DFT results

formula; symmetry; system; theory; remark; Debye temperature from elastic constants [K]; expt.
orthorhombic In4PNSb2; Pmm2, No. 25; -; PET-OMat-S (machine-learned potential); -; 206.0; -
tetragonal LaSc2S4I; P4/mmm, No. 123; -; DFT (PBE); -; 226.9; -
trigonal Sc3Al2InN6; P31m, No. 157; -; DFT (PBEsol); -; 525.5; -
Ce3ZrO8; C2/m; -; DFT (PBEsol); -; 495.9; -
orthorhombic In2BSbAs2; Imm2, No. 44; -; PET-OMat-S (machine-learned potential); -; 271.9; -
rhombohedral Na2HCl; R-3m, No. 166; -; DFT (PBEsol); -; 344.6; -
hexagonal MgB2; -; -; DFT (LDA); -; 1076; Debye temperature 920 K (calorimetric, effective value from 300 K specific heat)
cubic VHf; Pm-3m, No. 221; -; DFT (PBEsol); not the ground state; 197.2; -
monoclinic Na2MnFeF6; C2/m, No. 12; -; DFT (PBE); not the ground state; 331.9; -
hexagonal ZnO; P6_3mc, No. 186; -; DFT (r2SCAN); -; 397.0; ZnO (wurtzite, P63mc): Debye temperature 416 K (calorimetric, low-temperature limit)
monoclinic YLaSi2O7; C2, No. 5; -; DFT (PBEsol); -; 450.5; -
orthorhombic AgTlS; Pnma, No. 62; -; DFT (PBEsol); -; 146.3; -
fcc Fe; -; -; PBE+rVV10L; -; 613.6; Fe (phase not stated): Debye temperature 453 K (32 to 95 K, calorimetric, heat capacity Debye fit)
Mo; Im-3m; -; LAK; -; 451.1; Debye temperature 460 K (calorimetric, natural isotopic composition)
SnS; Pnma; -; DFT (PBEsol); -; 247.7; Debye temperature 300 K (orthorhombic layer, calorimetric, three-dimensional Debye fit over narrow temperature range)
Mg2C2O3Se3; C2; -; DFT (PBE); -; 195.6; -
orthorhombic ordered In0.5Ga0.5P0.75Sb0.25; Amm2, No. 38; -; PET-OMAD-S (machine-learned potential); -; 280.8; -
trigonal CdHfMoO6; P312, No. 149; -; vdW-DF-C09; -; 392.7; -
2H-SiC; -; started as wurtzite; PBE+D3; -; 1164; SiC (3-layer polytype, F-43m): Debye temperature 1110 K (calorimetric, T→0 limit from published cryogenic heat capacities)
rhombohedral Zr3Si3N8; R-3m, No. 166; -; DFT (PBEsol); -; 606.2; -
Cd2TeSe; P4/mmm; -; rev-vdW-DF2; -; 214.0; -
hcp Ru; P63/mmc; -; AM05; -; 587.7; Debye temperature 600 K (hexagonal, approximate)
monoclinic SnSi5; C2/m, No. 12; -; GFN1-xTB (tight binding); -; 405.6; -
orthorhombic ZrGe3O8; Cmmm, No. 65; -; DFT (LDA); -; 688.1; -
tetragonal ZrZn2Al; P4/mmm, No. 123; on the lattice of ZrZn2Ga; DFT (PBEsol); -; 451.1; -
D022 TiAl3; I4/mmm, No. 139; -; DFT (PBEsol); -; 680.1; Debye temperature 681 K (single crystal, 295 K, from elastic constants, ultrasonic velocities)
rhombohedral YIn2GaO6; R3, No. 146; -; DFT (PBE); -; 432.4; -
triclinic Sn2Ge5Si5; P1, No. 1; -; PET-OMAD-S (machine-learned potential); -; 326.6; -
tetragonal CoSi2; I4/mmm, No. 139; -; PET-OMat-S (machine-learned potential); -; 429.2; CoSi2 (Fm-3m): Debye temperature 510 K
monoclinic NaLiNbO2; Cm, No. 8; -; PET-OMat-S (machine-learned potential); -; 418.3; -
monoclinic W3Ag; P2/m, No. 10; -; DFT (PBE); -; 274.4; -
rhombohedral YSc2InN4; R-3m, No. 166; -; DFT (PBEsol); -; 645.1; -